LuMn2Ge2 (I4/mmm): theory against experiment

Lattice constant c. Measurements give 10.809 Å (300 K). Calculations give 10.61 Å with PBEsol and 10.89 Å with r2SCAN.

Lattice constant a. In the lab it is 3.939 Å (300 K). Calculations give 4.022 Å with r2SCAN and 3.836 Å with PBEsol.